First-principles data

Calculations on C7H7ClO4 (P-1) with HSE06+D3 yield a lattice constant a of 3.787 Å, a lattice constant b of 8.069 Å, a lattice constant c of 13.02 Å, a density of 1.616 g/cm³ and a mean distance to the nearest neighbour of 1.147 Å. Measurements on C7H7ClO4 (P-1) find a = 3.729, b = 8.243, c = 13.056 Å (single crystal, 120 K, single-crystal diffraction, on the paper's own axes).
With DFT-PBEsol, we obtain for CaSb2RuO6 (R3) (-3% uniaxial strain along [0001]) a lattice constant a of 5.785 Å, a lattice constant c of 14.14 Å, a density of 5.844 g/cm³, a mean distance to the nearest neighbour of 2.047 Å, a shortest distance from Ca to its first shell of neighbours of 2.193 Å and a longest distance from Ca to its first shell of neighbours of 2.391 Å.
With DFT-r2SCAN, we obtain for YbNiIn2 (Cmcm) a lattice constant a of 4.280 Å, a lattice constant b of 10.29 Å, a lattice constant c of 7.531 Å, a density of 9.244 g/cm³ and a mean distance to the nearest neighbour of 2.714 Å. When it is measured, a = 4.307, b = 10.33, c = 7.581 Å (diffraction, on the paper's own axes).
Calculations on Cd$_5$S$_6$SeZn$_2$ (No. 160) with DFT-r2SCAN yield a lattice constant a of 4.080 Å, a lattice constant c of 70.45 Å, a density of 4.729 g/cm³, a mean distance to the nearest neighbour of 2.461 Å, a shortest distance from Zn to its first shell of neighbours of 2.324 Å and a longest distance from Zn to its first shell of neighbours of 2.483 Å.
Calculations on Pb3SeSTe (C2/c) with DFT-r2SCAN yield a lattice constant a of 7.657 Å, a lattice constant b of 13.21 Å, a lattice constant c of 7.655 Å, a density of 7.845 g/cm³, a mean distance to the nearest neighbour of 3.044 Å and a β of the conventional cell of 109.9 °.
Calculations on NSiY$_3$ (No. 63) with DFT-r2SCAN yield a lattice constant a of 3.718 Å, a lattice constant b of 12.19 Å, a lattice constant c of 9.270 Å, a density of 4.883 g/cm³, a mean distance to the nearest neighbour of 2.545 Å and a shortest distance from Y to its first shell of neighbours of 2.425 Å.
Calculations on Hf$_4$Ru$_3$Zn (No. 123) (P = 2 GPa) with DFT-r2SCAN yield a lattice constant a of 3.225 Å, a lattice constant c of 12.99 Å, a density of 13.31 g/cm³, a mean distance to the nearest neighbour of 2.789 Å, a shortest distance from Ru to its first shell of neighbours of 2.780 Å and a longest distance from Ru to its first shell of neighbours of 2.801 Å.
With DFT-r2SCAN, we obtain for tantalum arsenide (No. 109) a lattice constant a of 3.444 Å, a lattice constant c of 11.73 Å, a density of 12.21 g/cm³ and a mean distance to the nearest neighbour of 2.612 Å. In the lab, TaAs (I41md) shows a = 3.435, c = 11.641 Å (body-centred tetragonal NbAs type, literature crystal structure determination).
With r²SCAN+D3(BJ), we obtain for HfTiSSe3 (Pm) a lattice constant a of 6.045 Å, a lattice constant b of 3.617 Å, a lattice constant c of 6.258 Å, a density of 6.011 g/cm³, a mean distance to the nearest neighbour of 2.520 Å and a β of the conventional cell of 90.06 °.
With DFT-r2SCAN, we obtain for CoAuCu4Sn6 (P-3m1) a lattice constant a of 4.114 Å, a lattice constant c of 15.47 Å, a density of 8.953 g/cm³ and a mean distance to the nearest neighbour of 2.598 Å.
With DFT-PBEsol, we obtain for Mn2Ga5 (P4/mbm) a lattice constant a of 8.696 Å, a lattice constant c of 2.656 Å, a density of 7.582 g/cm³, a mean distance to the nearest neighbour of 2.591 Å, a shortest distance from Ga to its first shell of neighbours of 2.560 Å and a longest distance from Ga to its first shell of neighbours of 2.831 Å. Experiment gives Mn2Ga5 (P4/mbm) a = 8.8, c = 2.69 Å (κ, Hg5Mn2 type).
Calculations on N (Immm) (at 1.5 GPa) with HSE06+D3 yield a lattice constant a of 3.424 Å, a lattice constant b of 4.418 Å, a lattice constant c of 4.610 Å, a density of 1.334 g/cm³, a mean distance to the nearest neighbour of 1.102 Å and a shortest distance from N to its first shell of neighbours of 1.102 Å. Experiment gives N2 (solid, Pa-3) at ambient pressure a density of 1.026 g/cm³ (solid at low temperature).
With DFT-r2SCAN, we obtain for Ta5Mo (Cmmm) (at 16 GPa) a lattice constant a of 4.549 Å, a lattice constant b of 13.64 Å, a lattice constant c of 3.194 Å, a density of 16.77 g/cm³, a mean distance to the nearest neighbour of 2.746 Å and a shortest distance from Mo to its first shell of neighbours of 2.711 Å.
Calculations on C$_2$H$_6$Cl$_5$SeTa (No. 36) with HSE06+D3 yield a lattice constant a of 8.177 Å, a lattice constant b of 12.12 Å, a lattice constant c of 10.94 Å, a density of 2.864 g/cm³, a mean distance to the nearest neighbour of 1.633 Å and a shortest distance from Cl to its first shell of neighbours of 2.288 Å.
With HSE06+D3, we obtain for C6H4BrNO3 (P21/c) a lattice constant a of 7.321 Å, a lattice constant b of 10.80 Å, a lattice constant c of 9.906 Å, a density of 1.960 g/cm³, a mean distance to the nearest neighbour of 1.216 Å and a β of the conventional cell of 109.4 °.
Calculations on Cr$_2$Nb$_6$Sn (No. 44) (-1.5% (001) biaxial strain) with DFT-r2SCAN yield a lattice constant a of 3.197 Å, a lattice constant b of 9.446 Å, a lattice constant c of 9.919 Å, a density of 8.650 g/cm³, a mean distance to the nearest neighbour of 2.669 Å and a shortest distance from Nb to its first shell of neighbours of 2.589 Å.
Calculations on In3Ag2Co2Sb3 (P3m1) with DFT-r2SCAN yield a lattice constant a of 4.200 Å, a lattice constant c of 13.93 Å, a density of 8.141 g/cm³, a mean distance to the nearest neighbour of 2.670 Å, a shortest distance from In to its first shell of neighbours of 2.643 Å and a longest distance from In to its first shell of neighbours of 3.125 Å.
With DFT-PBEsol, we obtain for MnPd (No. 123) (remark: doubtful: the run may have ended in a false, metastable or unconverged electronic or spin state) a lattice constant a of 2.773 Å and a lattice constant c of 3.627 Å. In the lab, MnPd (P4/mmm) shows a = 2.877, c = 3.585 Å (diffraction).
With DFT-r2SCAN, we obtain for Hf$_4$Ir$_4$Mo$_3$WZr$_4$ (No. 215) a lattice constant a of 6.566 Å, a density of 13.61 g/cm³, a mean distance to the nearest neighbour of 2.840 Å, a shortest distance from Mo to its first shell of neighbours of 2.841 Å and a longest distance from Mo to its first shell of neighbours of 2.842 Å.
With DFT-r2SCAN, we obtain for CoHfSi (No. 62) (-2% (010) biaxial strain) a lattice constant a of 6.233 Å, a lattice constant b of 3.876 Å, a lattice constant c of 6.876 Å, a density of 10.62 g/cm³, a mean distance to the nearest neighbour of 2.426 Å and a shortest distance from Co to its first shell of neighbours of 2.291 Å.
With DFT-PBEsol, we obtain for Cd$_4$Pb$_2$Se$_3$Te$_3$ (No. 8) (P = 3 GPa) a lattice constant a of 7.169 Å, a lattice constant b of 12.83 Å, a lattice constant c of 8.369 Å, a density of 6.992 g/cm³, a mean distance to the nearest neighbour of 2.716 Å and a shortest distance from Se to its first shell of neighbours of 2.594 Å.
With HSE06+D3, we obtain for Ga2TeS (P63mc) a lattice constant a of 3.838 Å, a lattice constant c of 16.55 Å, a density of 4.705 g/cm³ and a mean distance to the nearest neighbour of 2.467 Å.
With DFT-r2SCAN, we obtain for CGeSi$_2$ (No. 26) (-1.5% (100) biaxial strain) a lattice constant a of 3.461 Å, a lattice constant b of 6.001 Å, a lattice constant c of 5.637 Å, a density of 3.994 g/cm³, a mean distance to the nearest neighbour of 2.021 Å and a shortest distance from C to its first shell of neighbours of 1.897 Å.
With HSE06+D3, we obtain for Ga$_2$In$_4$Se$_3$Te$_3$ (No. 156) a lattice constant a of 4.093 Å, a lattice constant c of 25.97 Å, a density of 5.369 g/cm³, a mean distance to the nearest neighbour of 2.658 Å, a shortest distance from In to its first shell of neighbours of 2.614 Å and a longest distance from In to its first shell of neighbours of 2.792 Å.
With DFT-PBEsol, we obtain for RbZn4As3 (P4/mmm) (+1% biaxial strain in the (001) plane) a lattice constant a of 4.176 Å, a lattice constant c of 10.12 Å, a density of 5.380 g/cm³, a mean distance to the nearest neighbour of 2.653 Å, a shortest distance from As to its first shell of neighbours of 2.496 Å and a longest distance from As to its first shell of neighbours of 2.630 Å. When unstrained RbZn4As3 (P4/mmm) is measured, a = 4.171, c = 10.355 Å (200 K, diffraction).
Calculations on Mo4S3SeTe4 (P3m1) with r²SCAN+rVV10 yield a lattice constant a of 3.365 Å, a lattice constant c of 26.83 Å, a density of 6.752 g/cm³ and a mean distance to the nearest neighbour of 2.581 Å.
With DFT-r2SCAN, we obtain for lithium thioantimonate (No. 139) (P = 1.5 GPa) a lattice constant a of 5.179 Å, a lattice constant c of 10.21 Å, a density of 3.285 g/cm³, a mean distance to the nearest neighbour of 2.499 Å, a shortest distance from Li to its first shell of neighbours of 2.551 Å and a longest distance from Li to its first shell of neighbours of 2.703 Å.
Calculations on In$_3$N$_7$Sc$_4$ (No. 107) with DFT-HSE06 yield a lattice constant a of 3.223 Å, a lattice constant c of 32.04 Å, a density of 6.212 g/cm³ and a mean distance to the nearest neighbour of 2.254 Å.
With DFT-HSE06, we obtain for Al5P2AsSb2 (Imm2) (at 3 GPa) a lattice constant a of 4.038 Å, a lattice constant b of 4.039 Å, a lattice constant c of 28.58 Å, a density of 3.671 g/cm³, a mean distance to the nearest neighbour of 2.438 Å and a shortest distance from Sb to its first shell of neighbours of 2.582 Å.
With DFT-PBEsol, we obtain for CoNi (No. 51) (P = 10 GPa) a lattice constant a of 3.925 Å, a lattice constant b of 2.404 Å, a lattice constant c of 4.231 Å, a density of 9.782 g/cm³, a mean distance to the nearest neighbour of 2.392 Å and a shortest distance from Co to its first shell of neighbours of 2.389 Å.
Calculations on AsB$_7$N$_3$P$_3$ (No. 44) (uniaxial strain ε = +0.8% along [001]) with DFT-r2SCAN yield a lattice constant a of 2.970 Å, a lattice constant b of 2.978 Å, a lattice constant c of 29.60 Å, a density of 3.622 g/cm³, a mean distance to the nearest neighbour of 1.795 Å and a shortest distance from B to its first shell of neighbours of 1.700 Å.
Calculations on Ag$_2$MgSe$_3$SiTe (No. 8) (67% unlike-species pairs, Cm ordering) with DFT-r2SCAN yield a lattice constant a of 8.421 Å, a lattice constant b of 8.249 Å, a lattice constant c of 7.389 Å, a density of 4.946 g/cm³ and a mean distance to the nearest neighbour of 2.448 Å.